1. SrCa3Te2S2 (space group Cmmm), -0.75% biaxial strain in the (001) plane: r2SCAN meta-GGA lattice constant a 8.601 Å, lattice constant b 12.34 Å, lattice constant c 4.353 Å, density 3.789 g/cm³, mean distance to the nearest neighbour 3.039 Å, shortest distance from Sr to its first shell of neighbours 3.104 Å
2. Sn2Pd (space group Fm-3m): HSE06 hybrid DFT elastic constant C44 23.56 GPa, Poisson's ratio (Hill average) 0.373, longitudinal speed of sound in a polycrystal 3.777 km/s, transverse speed of sound in a polycrystal 1.702 km/s, elastic Debye temperature 201.9 K [observed: Sn2Pd (tetragonal, I41/acd): Debye temperature 172.2 K (calorimetric, low-temperature heat capacity)]
3. AlIn5As6 (space group P3m1), [1-100] axis strained uniaxially by -1.5%: PET-MAD-S 1.6+D3(BJ) (machine-learned potential) energy relative to the unstrained cell 1.336 meV/atom, uniaxial stress, positive in tension -1.085 GPa
4. Bi2Si2O7 (space group C2/m), pressurized to 12 GPa: DFT (PBEsol) (remark: without LO-TO splitting) highest zone-center phonon 985 cm-1
5. tetragonal SrTiO3 (space group I4/mcm), +1.2% shear strain between [110] and [001]: rigid-ion Morse (force field) (remark: doubtful) lowest optical phonon at the zone centre (negative if imaginary) 114.7 cm⁻¹
6. Zr4S7Te (space group R3m): HSE06 hybrid DFT volume 25 Å³/atom
7. InPd (space group R-3m): HSE06 hybrid DFT volume 18 Å³/atom
8. AlB4N5 (space group I-4), (001) in-plane biaxial strain of +3%: DSH computed band gap 5.6 eV